Within r2SCAN+rVV10, the (010) surface of Ga2V2O7 (C2/m) (12.8 Å film) is found to have a VBM depth below vacuum of 5.10 eV.
The (11-20) surface of OsTlO3 (R-3) (10.9 Å film) was studied in r2SCAN, where its VBM depth below vacuum equals 4.31 eV.
Within AM05, the (001) surface of KAuS3 (C2/c) (6.9 Å film) is found to have a VBM depth below vacuum of 4.71 eV.
Within r2SCAN, the (100) facet of RhCs4O4 (I4/m, #87) (8.6-Å-thick slab) (remark: not the ground state) is found to have a VBM depth below vacuum of 2.02 eV.
A free-standing 2D crystal of ordered MoS1.5Te0.5 (Pmc21, #26) (2 layers thick) was studied in TASK (remark: doubtful), where its VBM depth below vacuum equals 6.05 eV.
Within PBEsol, the (010) surface of β-B2O3 (Cmc21) (4.6 Å film) is found to have a VBM depth below vacuum of 7.78 eV.
Within PBEsol, a (010) film of Ga3PAs2 (about 10 Å thick ({10-10} on the underlying hexagonal axes), with Sb for the outermost As) is found to have a VBM depth below vacuum of 3.96 eV.
Within GAM, the (001) facet of TiRbSe2 (C2/c, #15) (11.0-Å-thick slab) is found to have a VBM depth below vacuum of 3.87 eV.
The (001) facet of WScN3 (P21/m, #11) (7.5-Å-thick slab) was studied in r2SCAN, where its VBM depth below vacuum equals 5.58 eV.
The (110) facet of CrNaCs2F6 (Fm-3m, #225) (6.1-Å-thick slab) was studied in LDA+U, where its VBM depth below vacuum equals 5.52 eV.
The (010) facet of Sc3NO3 (P21/m, #11) (7.8-Å-thick slab) was studied in r2SCAN, where its VBM depth below vacuum equals 4.61 eV.
Within LDA, the (110) facet of sphalerite-type CdSe (6.5-Å-thick slab) is found to have a VBM depth below vacuum of 5.69 eV. As measured, CdSe (phase not stated) has an ionisation energy of 6.62 eV (single crystal, (110) face, 1x1 surface).
The (10-10) facet of MgBa2F6 (P-3m1, #164) (19.9-Å-thick slab) was studied in r2SCAN, where its VBM depth below vacuum equals 6.12 eV.
The (100) facet of Sc2S2Se (Immm, #71) (14.9-Å-thick slab) was studied in r2SCAN, where its VBM depth below vacuum equals 5.35 eV.
The (11-20) surface of Ca4N2BrI (R-3m) (9.3 Å film) was studied in HSE06, where its VBM depth below vacuum equals 3.88 eV.
The (010) facet of HgAg2SiS3Se (Cm, #8) (11.8-Å-thick slab) was studied in PBEsol, where its VBM depth below vacuum equals 5.91 eV.
Within HSE06, the (11-20) facet of HgZrS2 (R-3m, #166) (5.4-Å-thick slab) is found to have a VBM depth below vacuum of 5.33 eV.
Within HISS+SOC, the (101) facet of Rb2TeO2F4 (I4/m, #87) (15.3-Å-thick slab) is found to have a VBM depth below vacuum of 8.36 eV.
Within rVV10, a free-standing 2D crystal of SnGaBiTe (R3m, #160) (number of layers: 1) (remark: doubtful) is found to have a VBM depth below vacuum of 4.26 eV.
Within TM, the (10-11) surface of CaSnO3 (R-3) (4.5 Å film) is found to have a VBM depth below vacuum of 4.55 eV. As measured, CaSnO3 (Pnma) has an ionisation energy of 8.207 eV (film, 17 nm, in situ UPS).
Within HSE06, the (100) surface of Ca2ZrO4 (Pbam) (14.2 Å film) is found to have a VBM depth below vacuum of 6.63 eV.
Within r2SCAN+D3(BJ), a free-standing 2D crystal of ZnSnSe2 (P63mc, #186) (2 layers thick) (remark: doubtful) is found to have a VBM depth below vacuum of 6.45 eV.
Within HISS, the (11-20) surface of SnSi8C (R3m) (5.6 Å film) is found to have a VBM depth below vacuum of 4.81 eV.
The (110) facet of V2SrO6 (C2/m, #12) (10.0-Å-thick slab) was studied in PBEsol (remark: doubtful: this method may have relaxed the cell to another structure than the given one), where its VBM depth below vacuum equals 6.53 eV.